formula	symmetry	theory	remark	magnetic moment [μB per atom]	lab value
indium aluminum fluoride InAlF₄	C2/c	r2SCAN+rVV10	-	0.00	-
zinc aluminum fluoride ZnAlF₅	Immm	r2SCAN meta-GGA	-	0.00	-
Cu3PaTe4	P-43m	r2SCAN+rVV10	-	0.00	-
vanadium molybdenum oxide V₂Mo₂O₁₁	Imm2	r2SCAN+rVV10	-	0.00	-
Th₂SeS	R-3m	r2SCAN meta-GGA	-	0.00	-
MgCu2-type TbAl₂	-	r2SCAN meta-GGA	4f moments left out	0.00	saturation moment per atom = 2.987 μB (polycrystal, 2 K, SQUID magnetometry)
ThOI2	P63/mmc	r2SCAN+rVV10	-	0.00	-
rocksalt BaSe	Fm-3m	r2SCAN+rVV10	-	0.00	-
CuHg3Te4	I-42m	DFT (PBE)	-	0.00	-
yttrium palladium hydride Y₂Pd₆H	Fm-3m	r2SCAN meta-GGA	-	0.00	-
intermetallic ZnAl	P4/nmm	r2SCAN meta-GGA	-	0.00	-
intermetallic Rb₂Pd₂Pt	C2/m	r2SCAN meta-GGA	-	0.00	-
Tl2ZrBr6	P4/mnc	r2SCAN+rVV10	-	0.00	-
Sr2MnFeO6	P-6m2	r2SCAN+U	the magnetic order is undecided	0.70	-
calcium neodymium tin carbide CaNd₂SnC	P4/mmm	r2SCAN meta-GGA	4f moments left out	0.00	-
lithium lanthanum germanide Li₂La₂Ge₃	Cmcm	DFT (PBE)	-	0.00	-
lanthanum iron hydride La₃Fe₂H₁₃	R-3m	r2SCAN meta-GGA	-	0.00	-
potassium erbium telluride KErTe₂	R-3m	r2SCAN+rVV10	4f moments left out	0.00	-
Lu5Ni2Sn	I4/mcm	r2SCAN meta-GGA	-	0.00	-
niobium nitride Nb₄N₅	I4/m	r2SCAN meta-GGA	-	0.00	-
intermetallic NiCuZn	P2/m	r2SCAN meta-GGA	-	0.00	-
PbHg3Si2F18	P-3	HSE06+D3	-	0.00	-
AgSc₂PTe₂	R3m	r2SCAN+rVV10	-	0.00	-
actinium scandium oxide AcScO₃	Pnma	r2SCAN meta-GGA	-	0.00	-